DFT results

Within r2SCAN, a (101) slab of Ni1 Zr2 (space group #140) (d_slab = 8.0 Å) is found to have a mean density of states in a window of roughly ±0.2 eV centred on EF of 1.097 states/eV per atom.
The (11-20) surface of ZnSiN2 (space group P3m1) (4.6 Å film) was studied in PBEsol, where its E_vac − E_CBM equals 4.5 eV.
Nb1 O8 W3 (space group #21) was studied in LDA, where its mean density of states in a window of roughly ±0.4 eV centred on EF equals 0.254 states/eV per atom and its mixing enthalpy with respect to I41/amd NbO₂ and I41/amd WO₂ equals -13.34 meV per atom.
Within PBE, a neutral Si vacancy (site 2 of 3) in Si5C2Ge3 (space group C2) (30-atom cell) is found to have an average outward displacement of the defect's nearest neighbors of -0.248 Å and a largest atomic shift in the host crystal of 0.365 Å.
Within SevenNet-l3i5 (machine-learned potential), F replacing O (FO) (site 3 of 5) in titanium(IV) oxide (TiO₂) (space group #5) (1 of 16 replaced) is found to have an energy of substitution of -0.2 eV.
Ca1 Si1 Sr1 (space group #62) was studied in PET-OMAD-S (machine-learned potential), where its mean atomic volume equals 29 A^3/atom. Experiment gives Ca1 Si1 Sr1 (Pnma) a volume of 30.63 Å³/atom (diffraction).
Neutral He at an interstitial site (Heᵢ) in Al6 Lu1 Th1 (space group #187) (pure-element reservoirs, 24-atom supercell) was studied in r²SCAN+SOC (remark: doubtful: it includes the strain energy of another functional's geometry), where its formation enthalpy equals 3.1 eV.
A (001) slab of copper disulphide (CuS₂) (space group #205) (d_slab = 8.6 Å) was studied in PBEsol, where its work function φ equals 5.2 eV.
Al4 As3 P1 (space group #215) was studied in r2SCAN, where its heat of formation equals -0.7 eV atom⁻¹.
Within r2SCAN, a neutral Cu-on-Al antisite defect (CuAl) (site 2 of 4) in Al7 Cu1 (space group #12) (24-atom supercell) is found to have an average outward displacement of the defect's nearest neighbors of -0.031 Å and a largest atomic shift in the host crystal of 0.039 Å.
CrGe2Se2S (space group Immm) was studied in WC, where its magnetic moment equals 0.7 μB per atom.
Within PBEsol, a (010) thin film of Mo1 Nb1 (thickness ≈ 9 Å, indexed as {110} in the underlying cubic cell, Ti substituted for the outermost Mo) is found to have a mean density of states in a window of roughly ±0.2 eV centred on EF of 1.421 states/eV per atom.
Within PBEsol, Ba2 F8 Fe1 Ni1 (space group #8) is found to have a largest local magnetic moment (spin contribution) of 3.762 Bohr magnetons.
Within PBE, a neutral O vacancy (VO) (next to 2 Sb and 1 Zn) in zinc antimonite (ZnSb₂O₄) (space group #135) (28-atom supercell) is found to have a calculated largest energy gap near the Fermi level of 1.088 eV and a calculated energy separation between the highest filled and lowest empty states of 1.088 eV.
Ge replacing As (GeAs) (next to 6 Hf and 3 Ru) in As1 Hf2 P1 Ru2 (space group #174) (1 of 6 replaced) was studied in LDA, where its mean density of states in a window of roughly ±0.4 eV centred on EF equals 0.477 states/eV per atom.
cobalt metal (Co) (space group #225) was studied in PBEsol, where its mean atomic volume equals 10 A^3/atom. In experiments on it, the volume is 11.13 Å³/atom (291 K, diffraction).